Task: estimate the r²SCAN+rVV10 result for AsCu₂ (space group P4/nmm) (spin polarization neglected).
Answer: ρ 8.10 g cm⁻³, cohesive energy E_c 3.77 eV/atom and electronic density of states at the Fermi level N(E_F) 0.313 per eV per atom

Task: estimate the r²SCAN+rVV10 result for BiO₆PtTi (space group C2).
Answer: ρ 8.69 g cm⁻³, E_hull (compound itself excluded from the hull) 91 meV/atom and cohesive energy E_c 5.11 eV/atom

Task: estimate the r2SCAN meta-GGA result for a (111)-oriented Br₂Cl₉Cs₄ISb₂ surface (space group I-4m2) (remark: may be polar).
Answer: surface energy σ 0.11 J m-2

Q: What does r²SCAN+DMFT at 600 K with a fixed double counting, paramagnetic give for FePd6Au (space group I41/amd)?
A: The band gap of the paramagnetic state from DMFT is 0.0 eV, the largest instantaneous local magnetic moment along one axis from DMFT is 3.14 μ_B and the max. long-lived local moment m_z (DMFT, PM phase) is 3.05 μ_B.

Task: estimate the r²SCAN+U result for Li₂V₂P₆O₁₈·14H₂O (space group P1).
Answer: shear modulus G 17 GPa and Young's modulus 42 GPa

Task: estimate the HSE06 hybrid DFT result for BiCs₁₅O₁₆P₄Se₄ (space group P1).
Answer: calculated direct gap E_g^dir 2.09 eV and calculated fundamental gap including spin–orbit effects 2.13 eV

Q: What does r2SCAN meta-GGA give for AlB₂FeOs₄ (space group P-6m2)?
A: The shear modulus G is 158 GPa and the Young's modulus is 401 GPa.

Task: estimate the GGA-PBEsol result for H₂Hf₂Mg₃N₆O₂Ta₂ (space group R-3m).
Answer: bulk modulus 121 GPa

Task: estimate the r2SCAN meta-GGA result for Mg₃MoN₄ (space group C2/m).
Answer: calculated direct gap E_g^dir 0.69 eV

Q: What does r²SCANh give for H₇LaMg₂ (space group P4₁2₁2)?
A: The net spin moment is 0.00 μB per atom.

Q: What does a learned potential, on a structure that the potential relaxed and DFT didn't give for BiS₂ (space group C2/m)?
A: The volume after relaxation with a machine-learning interatomic potential instead of DFT is 23.69 A^3/atom, the E_f (MLIP energy and geometry, not DFT-relaxed) is -0.248 eV/atom and the ML-potential decomposition energy (negative if stable, structure relaxed by the potential and not by DFT) is 10 meV/atom.

Q: What does r2SCAN meta-GGA give for InSi₂SrTi (space group P2₁/m)?
A: The volume is 21.6 A^3/atom.

Q: What does r²SCAN+rVV10 give for CrPdSe₃ (space group R-3)?
A: The maximum local magnetic moment is 2.87 μ_B, the J_s is 0.00 T, the magnitude of the spin polarization at the Fermi level is 0.00 % and the energy change from FM to the most stable non-FM ordering is -5.9 meV per magnetic atom.

Task: estimate the r2SCAN meta-GGA result for a (130)-oriented B₂O₃ surface (space group Cc).
Answer: surface energy σ 0.89 J m-2
Measurements on B2O3 (phase not stated) find a mean surface energy of 0.096 J/m² (solid).

Task: estimate the r2SCAN meta-GGA result for GeLiS₄Sc (space group Pnma) (gap: G0W0, wavelength: 589, thickness: 500).
Answer: calculated Kane energy at the minimum direct band gap 0.00 eV

Task: estimate the r²SCAN+U result for V2O3 (space group Ibca).
Answer: volume 10.4 A^3/atom
When V2O3 (R-3c) is measured, the volume is 9.88 Å³/atom (diffraction).

Q: What does r2SCAN meta-GGA give for Mn2Rh2H (space group Cmce)?
A: The bulk modulus is 164 GPa.

Q: What does r²SCAN+U give for olivine CoMgO₄Si?
A: The maximum local magnetic moment is 2.62 μ_B, the J_s is 0.00 T and the energy change from FM to the most stable non-FM ordering is -11 meV per magnetic atom.

Q: What does HSE06 hybrid DFT give for La₂O₁₂Re₄Sr (space group Pm)?
A: The maximum local magnetic moment is 1.20 μ_B, the J_s is 0.00 T and the energy change from FM to the most stable non-FM ordering is -414 meV per magnetic atom.

Task: estimate the r2SCAN meta-GGA result for BIr₂Sn (space group Pmmn).
Answer: ρ 14.66 g cm⁻³, E_hull (compound itself excluded from the hull) 51 meV/atom, cohesive energy E_c 6.17 eV/atom and electronic density of states at the Fermi level N(E_F) 0.32 per eV per atom

Task: estimate the r2SCAN meta-GGA result for a (331)-oriented Heusler Co₂MnTi surface.
Answer: surface energy σ 2.67 J m-2

Task: estimate the r²SCAN+rVV10 result for Te2S (space group P21).
Answer: volume 30.6 A^3/atom

Task: estimate the r²SCANh result for Li₂MnNi₅O₈ (space group P4₁22) (remark: the magnetic order is undecided).
Answer: net spin moment 0.19 μB per atom

Q: What does r²SCAN+rVV10 give for AlLaS₅Si (space group Fmmm)?
A: The net spin moment is 0.00 μB per atom.